| compound | symmetry | case | theory | remark | result | measured |
|---|---|---|---|---|---|---|
| Ta2Si (ditantalum silicide) | I4/mcm, no. 140 | (110)-plane biaxial strain: -1.2% | PBEsol | - | DOS within ~0.2 eV of EF 0.549 states/eV per atom; strain energy 6.167 meV atom⁻¹; ⟨σ∥⟩ (tension positive) -5.370 GPa | - |
| intermetallic MgMnSn | P4/nmm, no. 129 | - | LDA | - | net spin moment 1.0 μ_B/atom | - |
| intermetallic ScNb2Mn3 | P4/mmm, no. 123 | under an applied pressure of 2 GPa | PBEsol | - | net spin moment 0.2 μ_B/atom | - |
| In2Ga3P2Bi3 | R3m, no. 160 | - | PET-OMAD-S (machine-learned potential) | without LO-TO splitting | top zone-centre optical mode 321 cm-1 | - |
| ordered Mg0.75Cd0.25Te | P-43m, no. 215 | - | r²SCAN | - | minimum optical phonon frequency ω_min at the Γ point (imaginary modes negative) 46.27 cm-1; lattice thermal conductivity at room temperature, averaged over x, y and z 7.733 W/mK; isotropic average of the lattice thermal conductivity tensor at room temperature in the absence of isotopic disorder 7.972 W/mK | - |
| cerium titanium aluminum oxide Ce2TiAlO6 | R-3, no. 148 | - | PBEsol+SOC | - | net spin moment 0.3 μ_B/atom | - |
| ordered Mg0.5Cd0.25Zn0.25O | I-42m, no. 121 | - | PBEsol | - | E_form -1.9 eV/atom | - |
| intermetallic Y3PtNi2 | P4/mmm, no. 123 | - | PBEsol | - | DOS within ~0.2 eV of EF 0.634 states/eV per atom | - |
| MgWO4 (magnesium tungstate) | Cmcm, no. 63 | - | PBEsol | - | bulk modulus K 62 GPa | MgWO4 (P2/c): bulk modulus = 144 GPa (single crystal, high-pressure single-crystal diffraction of Macavei and Schulz) |
| AlSiTe3 | C2/m, no. 12 | (001)-plane biaxial strain: +0.5% | rVV10 | - | minimum optical phonon frequency ω_min at the Γ point (imaginary modes negative) 59.47 cm-1 | - |
| intermetallic Ta2Nb7 | C2/m, no. 12 | - | HSE06 | - | E_form 0.0 eV/atom | - |
| intermetallic LaAg4Al2 | I4/mmm, no. 139 | - | PBEsol | - | E_form -0.3 eV/atom | - |
| VWCN | Pmn21, no. 31 | - | LAK | - | DOS within ~0.2 eV of EF 0.102 states/eV per atom | - |
| NbF4 (niobium tetrafluoride) | I4/mmm, no. 139 | - | rVV10 | - | DOS within ~0.4 eV of EF 0.635 states/eV per atom; frequency of the highest optical mode at Γ in the computed cell 617.0 cm-1 | - |
| lutetium tungsten fluoride LuWF6 | Fm-3m, no. 225 | - | OFR2 | - | DOS within ~0.2 eV of EF 1.682 states/eV per atom | - |
| barium lithium silicide BaLiSi | P63/mmc, no. 194 | - | HSE12s+SOC | doubtful: it relaxed to a cell whose proportions differ from the given one's by over 8% | atomic volume 29 Å^3/atom | - |
| strontium chromium niobium oxide Sr2CrNbO6 | C2/m, no. 12 | under an applied pressure of 6 GPa | PBEsol | not the ground state | maximum spin magnetic moment on a single atom 2.304 μB | - |
| NbS2 (niobium disulfide) | R-3m, no. 166 | (0001)-plane biaxial strain: -0.5% | r2SCAN+D3(BJ) | - | atomic volume 20 Å^3/atom | - |
| palladium indium oxide PdInO2 | R-3m, no. 166 | - | HSE06 | - | E_form -1.1 eV/atom | - |
| cadmium hafnium nitride CdHfN2 | R-3m, no. 166 | (0001)-plane biaxial strain: +1.6% | r²SCAN | without LO-TO splitting | top zone-centre optical mode 596 cm-1 | - |
| V4As2CN | P-3m1, no. 164 | constrained to the V4Au2CN lattice | r²SCAN | - | mean nearest-neighbour distance 2.208 Å; ⟨d⟩ from the As site to its 12 NNs 2.840 Å | - |
| Ca3BeN2O | P4/mmm, no. 123 | - | r²SCAN | - | electron effective mass 0.37 m₀ | - |
| In4GaP3Sb2 | R3m | - | HISS | - | atomic volume 28 Å^3/atom | - |
| intermetallic CrRu5 | Cmmm, no. 65 | - | PBEsol | - | bulk modulus K 329 GPa | - |
| B2NP | P-4m2, no. 115 | (110)-plane biaxial strain: +2.4% | GFN1-xTB (tight binding) | - | strain energy 14.99 meV atom⁻¹; ⟨σ∥⟩ (tension positive) 11.05 GPa | - |
| ordered Ti2Sn0.5Ge0.5AsTe2 | I-42m, no. 121 | under an applied pressure of 6 GPa | HSE06+D3(BJ) | - | atomic volume 18 Å^3/atom | - |
| Li2CuAsS4 | I-42m, no. 121 | - | HSE06 | doubtful: two programs disagree under PBEsol | lattice parameter c 11.03 Å | - |
| SrLi2GeS2Se2 | C2, no. 5 | (001)-plane biaxial strain: +2% | PET-OMat-S+D3(BJ) (machine-learned potential) | - | atomic volume 22 Å^3/atom | - |
| Al2Ga2SnAs2Se | C2 | - | TM | - | mixing energy relative to Ga4SnAs2Se and Al4SnAs2Se in the I-42m structure -1.050 meV atom⁻¹ | - |
| ordered Ga0.5Al0.5As0.5Sb0.5 | R3m, no. 160 | - | HISS+SOC | - | calculated E_gap 0.4 eV | - |
| calcium gallium silicide CaGa2Si2 | P63/mmc, no. 194 | - | LDA | doubtful | DOS within ~0.2 eV of EF 0.402 states/eV per atom | - |
| potassium silver cadmium selenide KAgCdSe2 | P2/c, no. 13 | - | r2SCAN+D4 | - | direction-averaged hole mass mh (harmonic mean) 0.878 m₀ | - |